DFT results

monoclinic Sr<sub>2</sub>Zn<sub>2</sub>As<sub>3</sub> (No. 12), ε<sub>biax</sub> = -2.4% in the (001) plane / N12 / volume: 22.4 Å³ per atom [experiment: unstrained Sr2Zn2As3 (C2/m): volume = 23.86 Å³/atom (173 K, diffraction)]
orthorhombic ordered Mg<sub>0.25</sub>Cd<sub>0.75</sub>O (No. 65), chemically ordered, Immm / hybrid DFT (HSE06) / volume: 12.2 Å³ per atom
triclinic Hf<sub>3</sub>PtSe<sub>8</sub> (No. 1), chemically ordered, Cm / PET-OMAD-S+D3(BJ) (machine-learned potential) / volume: 21.9 Å³ per atom
tetragonal selenium trioxide (SeO<sub>3</sub>) (No. 114), 2 GPa / r2SCAN+D3(BJ) / volume: 13.4 Å³ per atom [experiment: SeO3 (P-421c) at ambient pressure: volume = 15.32 Å³/atom (diffraction)]